1. Mo5As4 [#87], V_Mo⁰ defect (12-fold site), supercell of 27 atoms, under molybdenum-rich conditions: LDA (remark: doubtful: it includes the strain energy of another functional's geometry) formation energy 2.64 eV
2. ordered Hf0.5Ti0.5O2 [#113]: WC calculated widest gap near the Fermi level 2.351 eV, calculated gap between filled and empty levels 2.351 eV [experimental value: Hf0.5Ti0.5O2 (orthorhombic, Pbcn): optical gap = 3.42 eV (film, as deposited, indirect allowed transition, XPS Hf:Ti 0.48:0.52, optical absorption)]
3. wurtzite CdTe [P63mc], (10-10) surface, 8.1 Å film: HSE06@PBE calculated smallest direct gap 2.017 eV [experimental value: CdTe (P63mc): band gap = 1.47 eV (film, UV-Vis absorption)]
4. CuBiSCl2 [#63], Sn_Bi defect, 16.7% Sn doping: optB88-vdW (remark: doubtful: the run may have ended in a false, metastable or unconverged electronic or spin state) calculated widest gap near the Fermi level 0.934 eV [experimental value: undoped CuBiSCl2 (orthorhombic Cmcm): band gap = 1.25 eV (powder, UV-vis-NIR diffuse reflectance)]
5. rhombohedral LaOF (0001) [#166], t_film = 6.7 Å: PW91 electron affinity 1.53 eV
6. HfZrNbN3 [Imm2], Ta substituting for Nb, 11.1% Ta: r²SCAN lattice constant a 3.182 Å, lattice constant b 4.495 Å, lattice constant c 9.632 Å, mean distance from the doped site to its 6 nearest neighbours 2.212 Å, change in volume per atom -0.027 %
7. YScInAlN4 [Pm]: PET-MAD-S 1.6 (machine-learned potential) transverse speed of sound in a polycrystal 4.353 km/s, elastic Debye temperature 634.8 K
8. CdBiO2Cl [#11], two-dimensional structure, 2 ML: PBE+D3(BJ) electron affinity 4.03 eV
9. Mg4Sn2SiGeN8 [P1]: GGA-PBEsol (remark: doubtful) hole mass (harmonic mean over directions) 0.583 m_e
10. ordered CdS0.8Se0.2 [#160], S_i⁰ defect, 30-atom host supercell, chemical potentials taken from the elemental phases: PET-OMat-S (machine-learned potential) formation energy 1.48 eV
11. ordered Ge0.25Si0.75 [#51], Ge_i⁰ defect, supercell of 32 atoms, under silicon-rich conditions: LDA (remark: doubtful: it includes the strain energy of another functional's geometry) formation energy 3.10 eV
12. NbP [I41md], (110) surface, 3.5 Å film: WC (remark: doubtful: it includes the strain energy of another functional's geometry) surface energy 2.36 J/m2
13. SiO2 [P6322], neutral Si vacancy, 36-atom cell: PBE+D3(BJ) net spin moment of the cell 4 μB, largest spin moment on one atom 0.723 μB
14. TiO2 (10-11) [#180], t_film = 3.9 Å: LAK ionization potential 7.85 eV [experimental value: TiO2 (phase not stated): ionisation energy = 7.3 eV]
15. Co2NiSi6 (100) [#71], t_film = 5.7 Å: GGA-PBE density of states within about 0.2 eV of the Fermi level 0.508 states/eV per atom
16. LuInTa2O8 [#3], Hf_Lu defect, 1 in every 4 substituted: r²SCAN lattice constant a 4.916 Å, lattice constant b 5.760 Å, lattice constant c 5.192 Å, mean distance from the doped site to its 6 nearest neighbours 2.106 Å, change in volume per atom -0.257 %
17. β-NiGa, Cd_Ga defect, 1 in every 16 substituted: GGA-PBE substitution energy 0.74 eV
18. ordered GaTe0.25Se0.5S0.25 [#156], Ga_S⁰ defect, 32-atom supercell: RPBE (remark: doubtful: the moment doesn't fit the electron count, so bands are partly filled on this k-mesh) net spin moment of the cell 0.823 μB, largest spin moment on one atom 0.110 μB
19. ordered WS1.5Se0.5 [#156], vanadium dopant on a tungsten site (next to 6 S), biaxial ε_∥ = +1% on (0001), doping level 1/8: LDA (remark: doubtful: it includes the strain energy of another functional's geometry) substitution energy -0.38 eV
20. Pt2SSe3 [P3m1], neutral S vacancy, 24-atom cell: TPSS density of states within about 0.4 eV of the Fermi level 0.302 states/eV per atom
21. ferroelectric NaNO2, V_O⁰ defect, 32-atom host supercell, chemical potentials taken from the elemental phases: SevenNet-l3i5 (machine-learned potential) formation energy 2.69 eV
22. H2CdO2 [P-3m1], neutral H vacancy, 30-atom cell: r2SCAN+D3(BJ) mean outward shift of the defect site's first shell of neighbours -0.022 Å, largest shift of a host atom 0.200 Å
23. 3C-SiC (110), 18.6 Å layer with hydrogen surface passivation: GGA-PBE distance between the film's outermost nuclei other than H 17.00 Å, shortest distance between two atoms other than H 1.874 Å
24. PtS2, neutral Pt vacancy in a sheet, 36-atom cell, Pt-rich: revPBE formation energy 4.78 eV
25. GeSiO4 [Pmn21], (100) surface, 4.2 Å film: PBE0@PBE calculated band gap 2.78 eV
26. ZrSnSe4 (110) [#74], t_film = 8.2 Å: RPBE ionization potential 5.65 eV
27. ZrSeTe [#156], two-dimensional structure, 5 ML: PBE+D3(BJ) cleavage energy 0.51 J/m2
28. YHg (110) [#221], t_film = 10.4 Å: optB88-vdW (remark: doubtful) density of states within about 0.2 eV of the Fermi level 1.296 states/eV per atom
29. In5P3Sb2 [I-4m2]: r²SCAN (remark: doubtful: the gap is so narrow that the bands may be inverted) electron effective mass 0.03 m_e
30. wurtzite GaAs (10-10), t_film = 3.4 Å: r²SCAN electron affinity 3.39 eV [experimental value: GaAs (F-43m): electron affinity = 4.07 eV (p-type)]
31. CoPtGeSi [#6]: PET-OMat-S (machine-learned potential) shear modulus (Hill average) 70.36 GPa, Young's modulus (Hill average) 184.6 GPa, Poisson's ratio (Hill average) 0.312
32. hexagonal TaSi2 (0001), t_film = 6.5 Å: GGA-PBE calculated band gap 0.00 eV [experimental value: bulk TaSi2 (P6222): band gap = 0 eV (a metal, no gap)]